{"compound": "4H-silicon carbide", "system": "+3% uniaxial strain along [0001]", "method": "DFT-r2SCAN", "volume [Å³/atom]": 11, "expt.": "unstrained SiC (R3m): volume = 10.35 Å³/atom (diffraction)"}
{"compound": "Y2Pd2Pb", "space_group": "P4/mbm", "system": "on the lattice of Lu2Pd2Pb", "method": "LDA (VWN)", "theoretical band gap [eV]": 0.0}
{"compound": "tin disulfide", "space_group": "I-42d", "method": "DFT (LDA)", "volume [Å³/atom]": 25}
{"compound": "Hg6S3Te2Se", "space_group": "P31m", "system": "on the lattice of Cd6S3Te2Se", "method": "PET-OMAD-S (machine-learned potential)", "remark": "without LO-TO splitting", "highest zone-center phonon [cm-1]": 254}